compound, space group, case, theory, volume [A^3/atom], lab value
Mn₂F₅, "C2/c, no. 15", -, PBE+U, 18.7, -
SrInGaO₄, "Pnma, no. 62", -, r2SCAN, 15.0, -
RuSb2Te, Immm, -, r2SCAN, 25.5, -
CaCuAlP₂, "P3m1, no. 156", -, r2SCAN+rVV10, 18.3, -
Ni₃In₂Se₂ shandite, -, -, PBE, 17.7, -
ScH₂(BH₄), "Pban, no. 50", -, PBE, 7.3, -
Rb2LaBr5, Pnma, -, HSEsol, 34.4, -
ScTiSi, P-62m, -, PBE, 18.0, -
WB₃P₅, "R3m, no. 160", -, r2SCAN, 13.2, -
CsBH₄S₄, "P4/n, no. 85", -, r2SCAN, 19.3, -
AgBiSe₂, "R3̄m, no. 166", -, r2SCAN+rVV10, 24.6, AgBiSe2 (P-3m1): volume 24.80 Å³/atom (diffraction)
CaC2-II, C2/c, -, HSE06, 16.1, CaC2 (P-1): volume 16.32 Å³/atom (diffraction)
Y₄Cu₃Ge₅, "P6̄m2, no. 187", -, r2SCAN, 19.7, -
Ti3Sn, Pm-3n, -, r2SCAN, 18.3, -
V(OH)₃, "Cc, no. 9", -, r2SCAN, 7.5, -
Ba₂Ni₅Ge₄, "C2/m, no. 12", -, r2SCAN, 19.2, -
LiTbPd6, Fm-3m, -, r2SCAN, 16.0, -
Mo₂Te₃S, "P1̄, no. 2", -, r2SCAN+D4, 24.7, -
KNaAl₂S₄, "I4̄, no. 82", -, r2SCAN+rVV10, 23.2, -
AgCuS₄, "P2/m, no. 10", -, r2SCAN+rVV10, 17.9, -
CePa, "I4₁/amd, no. 141", -, r2SCAN, 25.3, -
NaMn₃O₆, "P1, no. 1", -, PBE, 11.3, -
BaSrCrRuO₆, "F4̄3m, no. 216", -, PBE, 12.3, -
I, C2/m, no spin, r2SCAN+D3, 42.0, "I (Cmce): volume 41.15 Å³/atom (100 K, diffraction)"
Fe2OBr4, C2/m, -, PBE+U, 37.4, -
Rb₂Ni₅Se₅, "I4/m, no. 87", -, r2SCAN, 22.1, -
SrBeF4, Fddd, -, r2SCAN+rVV10, 13.2, -
CaLaAl₂, "Amm2, no. 38", -, r2SCAN, 26.3, -
LiBaLaWO₆, "I4̄, no. 82", -, HSE06, 12.9, -
GaZrS₂, "P6₃/mmc, no. 194", -, r2SCAN, 20.4, -
ThCr2Si2-type BaRh2As2, I4/mmm, -, r2SCAN, 21.4, -
Y₂NbReN₆, "R3, no. 146", -, r2SCAN, 12.4, -